First-principles data

[DFT (r2SCAN)] Si₇Ge₂Sn₅ in R3m, No. 160, pressurized to 3 GPa (remark: doubtful: the gap is so narrow that the bands may be crossed or inverted): calculated smallest direct gap = 0.133 eV
[DFT (PBEsol)] Ni₃Si₄ in C2/m, No. 12, ε_biax = +1.2% in the (010) plane: volume = 12.6 Å³/atom
[hybrid DFT (HSE06)] Na₅H₄F in R3̄m, No. 166: lattice constant a = 3.370 Å, lattice constant c = 41.31 Å, density = 1.691 g/cm³, mean distance to the nearest neighbour = 2.380 Å, shortest distance from H to its first shell of neighbours = 2.390 Å, longest distance from H to its first shell of neighbours = 2.392 Å
[PBEsol+D3(BJ)] BaSiN₂ in I4̄2d, No. 122: volume = 14.1 Å³/atom [experiment: BaSiN2 (Cmce): volume = 15.09 Å³/atom (150 K, diffraction)]
[r2SCAN+D3(BJ)] C₂H₆Hg₂O₆S₂ in C2/c, No. 15, pressurized to 3 GPa: longest distance from Hg to its first shell of neighbours = 2.254 Å, change in volume = -10.02 %
[rev-vdW-DF2] NbSn₂S₂Se₄ in P3m1, No. 156, ε_biax = +2.4% in the (0001) plane: volume = 23.7 Å³/atom
[PBEsol0] Zn₃CdHg₂S₆ in P1, No. 1: calculated smallest direct gap = 2.619 eV
[DFT (r2SCAN)] ZrTe in P6₃mc, No. 186: density = 6.312 g/cm³, mean distance to the nearest neighbour = 2.858 Å, lattice constant a = 3.748 Å, lattice constant c = 9.466 Å, shortest distance from Zr to another atom = 2.858 Å
[PET-OMat-S (machine-learned potential)] UPSe in P4/nmm: volume = 20.7 Å³/atom [experiment: volume = 21.30 Å³/atom (diffraction)]
[DFT (LDA)] Fe5Sn7 in I4mm: density of states within about 0.4 eV of the Fermi level = 0.902 states/eV per atom, spin polarisation near the Fermi level = -34.69 %, largest spin moment on one atom = 1.842 μB
[PET-MAD-S 1.6 (machine-learned potential)] Hg₃Zn₅S₆Se₂ in P3m1, No. 156: elastic constant C44 = 18.40 GPa, Poisson's ratio (Hill average) = 0.340, longitudinal speed of sound in a polycrystal = 3.983 km/s, transverse speed of sound in a polycrystal = 1.961 km/s, elastic Debye temperature = 231.6 K
[SevenNet-l3i5 (machine-learned potential)] FePt₆Ag in P4/mmm, No. 123: formation energy = -0.01 eV/atom